We ran PET-OMAD-S (machine-learned potential) on tungsten vanadium silicide (WV$_2$Si$_6$) (space group C222, #21) and found that its mean atomic volume is 12.7 Å³ per atom.
We ran HSE03 on magnesium germanium phosphide (space group P$\bar{4}$m2, #115) (-0.5% uniaxial strain along [100]) and found that its mean atomic volume is 21.9 Å³ per atom.
We ran HSE06 on intermetallic MoPd$_3$ (space group R$\bar{3}$m, #166) (+6.75% shear strain between [1-100] and [11-20]) (remark: without LO-TO splitting) and found that its highest Γ-point phonon frequency is 243 cm⁻¹.
We ran r²SCAN+rVV10 on palmierite (K$_2$PbS$_2$O$_8$) and found that its mean atomic volume is 13.6 Å³ per atom. When it is measured, the volume is 14.00 Å³/atom (diffraction).
When GaAlAsSb (space group Pmc2$_1$, #26) (+0.5% biaxial strain in the (100) plane) is calculated with HSE06, the unit cell dimension a is 4.167 angstrom, the lattice parameter b is 7.259 angstrom, the cell length c is 6.906 angstrom, the density is 4.664 g/cm³, the mean nearest-neighbour distance is 2.522 angstrom and the shortest Sb–neighbor distance in the first coordination shell is 2.638 angstrom.
When In$_4$N$_3$Sb (space group R3m, #160) is calculated with PET-MAD-S 1.6 (machine-learned potential), the formation energy per atom is 0.01 eV/atom.
When MgFeGa (space group I4mm) is calculated with r²SCAN (remark: not the ground state; doubtful), the mean atomic volume is 15.6 Å³ per atom.
When Al$_2$PSb (space group R3m, #160) is calculated with r²SCAN, the calculated E$_g$ (direct) is 0.911 eV.